Simulation summary

NbWMo3 (Fmm2), biaxially strained by -1% in the (001) plane by r²SCAN => density of states within about 0.2 eV of the Fermi level 0.462 states/eV per atom
ScZrCu2 (Pm) by PW91 => theoretical band gap 0.00 eV
TiO2 (P42/nmc) by SevenNet-l3i5 (machine-learned potential) => volume 10.2 Å³/atom [observed: TiO2 (P42/mnm): volume = 10.39 Å³/atom (300 K, diffraction)]
GeSiO4 (Pmn21) by PBEsol => longest distance from Ge to its first shell of neighbours 1.933 Å